Simulation summary

ordered In0.5Ga0.5Se, 2D sheet, double layer, interlayer rotation 180°, Se at the In top site by PBE+D3(BJ) (remark: doubtful) => electron affinity (EA) 4.72 eV
MnFeCoNi2 [No. 7], superlattice, 2/2 stacking by DFT (PBE) => density 8.244 g/cc, ⟨d_NN⟩ 2.478 Å, a-axis lattice constant 6.245 Å, lattice constant b 5.138 Å, c lattice constant 8.406 Å, lattice angle β of the conventional cell 120.9 °
In2MgZnSi2N6 [P1], 2 + 2 superlattice by DFT (r2SCAN) => volume 11.9 A^3/atom
bismuth selenide, 2D sheet, parallel-stacked bilayer with Se directly above non-interfacial Se by PBE+D4 => electron affinity (EA) 5.07 eV
ZrTaSi2 [No. 31] by vdW-DF-cx => volume 16.3 A^3/atom
germanium selenide, 2D sheet, bilayer, one layer rotated by 180°, Ge at the hollow site by DFT (r2SCAN) => theoretical minimum direct energy gap 1.990 eV
cobalt(II) bromide, 2D sheet, bilayer, 0° twist, Br atop Co by HSEsol => magnetic moment per atom 1.00 μB per atom
tungsten disulfide, 2D sheet, parallel-stacked bilayer, S on top of S by r2SCAN+rVV10+SOC => electron affinity (EA) 4.07 eV
NiPtFe2 [No. 123], superlattice, 1/1 stacking by DFT (PBE) => density 11.91 g/cc, ⟨d_NN⟩ 2.558 Å, a-axis lattice constant 2.650 Å, c lattice constant 7.254 Å, average nearest-neighbor distance around Ni (CN = 12) 2.568 Å, average nearest-neighbor distance around Pt (CN = 12) 2.677 Å
ordered InSe0.5S0.5, 2D sheet, double layer, interlayer rotation 180°, S at the Se top site by BLYP+D3(BJ) (remark: doubtful) => electron affinity (EA) 4.30 eV
bismuth sulfide, 2D sheet by HSE06@PBE => ionization potential 6.79 eV
ordered AlP0.75As0.25 [No. 38] by AM05 (remark: doubtful: it includes the strain energy of another functional's geometry) => formation energy from the elements -0.50 eV atom⁻¹
ZrSeTe, 2D sheet, 2L, θ = 0°, Te-over-hollow registry by HSEsol => theoretical electronic band gap 0.58 eV
HfSn3Se4S4 [No. 6], superlattice, 4/4 stacking by PBE+D3(BJ) => theoretical electronic band gap 0.00 eV
ordered Hf0.5Zr0.5Co2 [No. 216], superlattice, 1/1 stacking by DFT (PBEsol) => volume 13.1 A^3/atom
WSTe, sheet, two layers, turned 180°, S over Te by PBE+D3(BJ) (remark: doubtful) => ionization potential 3.11 eV
ordered ZnS0.75Se0.25 [No. 8] by DFT (PBE) => volume 21.0 A^3/atom
MnFeCo4Ni2 [P3m1], 2 + 2 superlattice by SevenNet-0 (machine-learned potential) => volume 10.6 A^3/atom
WMoP2SbAs [Pm], 2 + 2 superlattice by MACE-MPA-0 (machine-learned potential) => bulk modulus 135 GPa
TiAu [No. 187], superlattice, 3/3 stacking by EAM (force field) => volume 17.6 A^3/atom [experimental value: TiAu (Pm-3m): volume = 17.23 Å³/atom (diffraction)]
cadmium chloride, 2D sheet, bilayer, 0° twist, Cl atop Cd by PBE+D3(BJ) => electron affinity (EA) 4.23 eV
ordered HgTe0.5Se0.5 [No. 156] by DFT (r2SCAN) (remark: doubtful: it includes the strain energy of another functional's geometry) => formation energy from the elements -0.23 eV atom⁻¹
HfZrO4 [I-4m2], 1 + 1 superlattice by DFT (PBE) => mean high-frequency relative permittivity 4.258
Mn6InGaC2 [Fm-3m], 1 + 1 superlattice by PET-OMat-S (machine-learned potential) => formation energy from the elements -0.11 eV atom⁻¹